[r2SCAN+rVV10] Sb2Br9 (P-3m1): volume per atom = 40 Å^3/atom
[r²SCAN] InLiZn (No. 194): volume per atom = 19 Å^3/atom
[HSE06] magnesium orthotellurate (No. 148): volume per atom = 11 Å^3/atom
[r2SCAN+rVV10] ZnAs2 (I4122): volume per atom = 21 Å^3/atom; vs measured: ZnAs2 (P21/c): volume 23.29 Å³/atom (diffraction)
[r2SCAN+rVV10] Au2HgAs2 (Cmcm): volume per atom = 24 Å^3/atom
[r²SCAN] CaCd3 (No. 194): volume per atom = 24 Å^3/atom
[r²SCAN] CsCu3O2 (No. 164): volume per atom = 21 Å^3/atom; vs measured: volume 21.65 Å³/atom (diffraction)
[r2SCAN+rVV10] BaH6KSc (No. 216): volume per atom = 16 Å^3/atom